Crystal	Symmetry	System	Method	Remark	Result	lab value
Hf2TiC3	P-3m1, trigonal	B_C (next to 3 Hf and 3 Ti), on 1 of 12 sublattice sites	PW91	-	near-Fermi-level density of states (DOS, window half-width ≈ 0.4 eV) 0.188 states/eV per atom	-
HfNbCrN3(11-20) surface	P3m1, trigonal	4.8-Å-thick slab	r2SCAN	doubtful	near-Fermi-level density of states (DOS, window half-width ≈ 0.2 eV) 0.557 states/eV per atom	-
BiSbSeTe2	P2/m, monoclinic	isolated sheet, number of layers: 1	r²SCAN+D3(BJ)	-	E_vac − E_CBM 4.36 eV	-
spinel MgRh2O4	Fd-3m	-	HSE06	doubtful: the step to a band edge, which was taken from another method's bands, may not hold here	theoretical band gap 3.15 eV	-
L12 NbZn3	Pm-3m, cubic	Cd_Zn, on 1 of 24 sublattice sites	PBEsol	-	energy of substitution 0.67 eV	-
WTaS2Se2	P-6m2, hexagonal	V_Se (q = 0), 24-site supercell	rev-vdW-DF2	doubtful	near-Fermi-level density of states (DOS, window half-width ≈ 0.4 eV) 0.329 states/eV per atom	-
Sc2In3AlN6	Pm, monoclinic	V_Sc (q = 0) (site 1 of 2), 24-site supercell	PBEsol	doubtful: the moment doesn't fit the electron count, so bands are partly filled on this k-mesh	total magnetic moment per cell 1.683 μB; largest local magnetic moment (spin contribution) 0.234 μB	-
Zn3S2Se	P3m1	(11-20) surface, 7.7 Å film	PBEsol	-	surface energy 0.45 J/m2	-
Mo3ReS8	Pmm2	neutral S vacancy (site 4 of 4), 24-atom cell, from the pure elements	rev-vdW-DF2	-	formation energy 1.95 eV	-
CdFe2Sb2P6O24	R-3, rhombohedral	-	PBE	-	atomic volume 13.2 Å3/atom	-
TiSi4C5	R3m, rhombohedral	-	PBEsol	-	atomic volume 10.8 Å3/atom	-
lead metasilicate	Pm-3m, cubic	F_O, on 1 of 24 sublattice sites	r2SCAN	doubtful	total magnetic moment per cell 0.407 μB; largest local magnetic moment (spin contribution) 0.033 μB	-
Al5PAs4	Cm, monoclinic	V_As (q = 0) (site 4 of 4), 30-site supercell	PBEsol	-	mean outward relaxation of the nearest neighbours around the defect -0.296 Å; max. displacement of host atoms 0.500 Å	-
YGaO3	R-3c, rhombohedral	-	r2SCAN	-	reciprocal of the direction-averaged inverse hole effective mass 1.259 m₀	-
anatase TiO2	I41/amd	Nb substituting for Ti, 1 in 10	MACE-MPA-0 (machine-learned potential)	-	energy of substitution 1.51 eV	-
Ge2As2Te5	P-3m1, trigonal	Te_Ge (q = 0), 36 atoms per supercell, pure elements as reference	r²SCAN+rVV10	doubtful: it includes the strain energy of another functional's geometry	formation energy 0.84 eV	-
InAl3O6	R3	Sn substituting for In, 1 in 4	PBEsol	-	energy of substitution 1.69 eV	-
B2NP	R3m	(11-20) surface, 4.3 Å film	PBEsol	-	average distance from each atom to its closest neighbor 1.610 Å; slab thickness between the outermost nuclei 3.604 Å; closest atom–atom distance 1.447 Å	-
LiF	Fm-3m	neutral F vacancy, 54-atom cell, Li-rich	PBEsol	doubtful: it includes the strain energy of another functional's geometry	formation energy 1.07 eV	-
Mo3SeS5	Cm	-	LDA	-	electron effective mass m* 0.85 m₀	-
Bi5SbTe9	-	isolated sheet	LAK	-	ionization potential 5.31 eV	-
zincblende cadmium selenide	-	-	PBEsol	-	reciprocal of the direction-averaged inverse hole effective mass 0.124 m₀; Hill-averaged shear modulus GH 15.36 GPa; E_Hill 41.99 GPa; C11 64.08 GPa; C12 46.56 GPa; C44 22.37 GPa	CdSe (F-43m): Young's modulus 53 GPa (film, on GaSb (211)B substrate, nanoindentation); CdSe (P63mc): hole mass 0.6 m_e, shear modulus 15.29 GPa (polycrystal, 295 K, from pulse-echo speeds of sound)
W2SSe3	C2/m	sheet, 1 layer	PBE+D3(BJ)	doubtful	E_vac − E_CBM 3.37 eV	-
lanthanum yttrium oxide	P21/m, monoclinic	-	rSCAN	doubtful: it includes the strain energy of another functional's geometry	ΔHf -3.80 eV/atom	-
Ge3Si3N8	P-6, hexagonal	V_Si (q = 0), 28-site supercell	revTPSS	doubtful: the moment doesn't fit the electron count, so bands are partly filled on this k-mesh	total magnetic moment per cell 1.783 μB; largest local magnetic moment (spin contribution) 0.729 μB	-
MgZn3SSe3	Pm, monoclinic	Ga_Zn (site 5 of 6), on 1 of 12 sublattice sites	LDA	-	length of lattice vector a 7.953 Å; lattice parameter b 3.966 Å; c-axis length 11.19 Å; mean dopant–neighbour distance over the 4 closest atoms 2.524 Å; lattice volume change on a per-atom basis 1.394 %	-
TiPtSi	Pnma	(001) surface, 18.3 Å film	LDA	doubtful: it includes the strain energy of another functional's geometry	surface energy 2.68 J/m2	-
ScB3N4	Imm2	Si substituting for B (site 4 of 4), 8.33% Si	PBE+D3(BJ)	-	length of lattice vector a 2.662 Å; lattice parameter b 25.10 Å; c-axis length 4.426 Å; mean dopant–neighbour distance over the 3 closest atoms 1.694 Å; lattice volume change on a per-atom basis -0.906 %	-
PrHg2	P6/mmm, hexagonal	-	r2SCAN	not the ground state	near-Fermi-level density of states (DOS, window half-width ≈ 0.2 eV) 1.335 states/eV per atom; ⟨vF⟩ 2.266 10⁵ m/s; spin polarisation near the Fermi level 73.30 %; largest local magnetic moment (spin contribution) 2.304 μB	-
TiWRh2	P4/mmm, tetragonal	-	r2SCAN	-	length of lattice vector a 2.803 Å; c-axis length 7.489 Å	-
Sb2SSeI2	Pmn21, orthorhombic	V_Sb (q = 0) (5-fold site), 24-site supercell	LDA	-	total magnetic moment per cell 0.998 μB; largest local magnetic moment (spin contribution) 0.332 μB	-
PdNiGeSi(100) surface	Pmn21, orthorhombic	5.1-Å-thick slab	r2SCAN	doubtful	near-Fermi-level density of states (DOS, window half-width ≈ 0.2 eV) 0.408 states/eV per atom	-